{"compound": "β-Zr", "space_group": "Im-3m", "method": "CHGNet 0.3.0 (machine-learned potential)", "energy relative to the P6/mmm structure [meV/atom]": -35.27}
{"compound": "bcc tungsten", "method": "rev-vdW-DF2", "volume [Å³/atom]": 15.8, "lab value": "volume 15.85 Å³/atom (298 K, diffraction)"}
{"compound": "In4P2BiSb", "space_group": "Cm", "method": "r2SCAN+rVV10", "remark": "doubtful: it includes the strain energy of another functional's geometry", "formation energy [eV/atom]": -0.15}
{"compound": "GaAlP2", "space_group": "P-4m2", "system": "biaxial ε∥ = -0.8%, (100) plane", "method": "GFN1-xTB (tight binding)", "volume [Å³/atom]": 21.7}
{"compound": "silicon (Si)", "space_group": "Pm-3m", "system": "pressure: 10 GPa", "method": "GFN1-xTB (tight binding)", "bulk modulus [GPa]": 162, "lab value": "Si (Fd-3m) at ambient pressure: bulk modulus 98 GPa (isothermal)"}
{"compound": "Y2CoGa8", "space_group": "P4/mmm", "system": "biaxial ε∥ = +1.6%, (110) plane", "method": "DFT-LDA", "strain normal to the (110) plane [%]": -0.912}
{"compound": "MnHg2Ga2", "space_group": "Fmmm", "method": "DFT (PBE)", "remark": "not the ground state", "density of states within about 0.2 eV of the Fermi level [states/eV per atom]": 0.466, "spin polarisation near the Fermi level [%]": -64.02, "largest spin moment on one atom [μB]": 1.529}
{"compound": "Ga2AlN3", "space_group": "P3m1", "system": "+1.5% strain applied along the [11-20] axis", "method": "r2SCAN+D3(BJ)", "volume [Å³/atom]": 11.3}
{"compound": "trigonal barium disilicide", "space_group": "P-3m1", "method": "DFT (PBE)", "lowest optical phonon at the zone centre (negative if imaginary) [cm⁻¹]": 136.1}
{"compound": "Ca2TiSnO6", "space_group": "P4/mmm", "system": "pressure: 6 GPa", "method": "r2SCAN meta-GGA", "volume [Å³/atom]": 11.9}
{"compound": "orthorhombic barium iodide", "system": "+4.5% biaxial strain parallel to (001), zero out-of-plane strain", "method": "DFT (PBE)", "remark": "without LO-TO splitting", "highest zone-center phonon [cm-1]": 95}
{"compound": "Ge3Si", "space_group": "P3m1", "system": "under +6.75% shear between [0001] and [11-20]", "method": "Tersoff (force field)", "energy relative to the unstrained cell [meV/atom]": 16.03, "shear stress [GPa]": 3.402}
{"compound": "G-phase Ti6Ni16Ge7", "system": "biaxial ε∥ = +3.6%, (110) plane", "method": "r2SCAN meta-GGA", "density of states within about 0.4 eV of the Fermi level [states/eV per atom]": 0.680}
{"compound": "LuAlSe3", "space_group": "C2/m", "method": "DFT (PBE)", "mean distance from the Se site to its first shell of neighbours [Å]": 2.714}
{"compound": "Bi3InSeSTe4", "system": "ultrathin sheet", "method": "DFT-LDA", "computed smallest direct gap [eV]": 0.957}
{"compound": "bcc Fe", "space_group": "Im-3m", "method": "rev-vdW-DF2", "density of states within about 0.2 eV of the Fermi level [states/eV per atom]": 0.980, "mean Fermi velocity [10⁵ m/s]": 4.050, "spin polarisation near the Fermi level [%]": 44.58, "shear modulus (Hill average) [GPa]": 95.53, "Young's modulus (Hill average) [GPa]": 249.3, "elastic constant C11 [GPa]": 309.7, "lab value": "shear modulus 81 GPa (298 K), Young's modulus 206 GPa (commercially pure), C11 241 GPa (α, 298 K)"}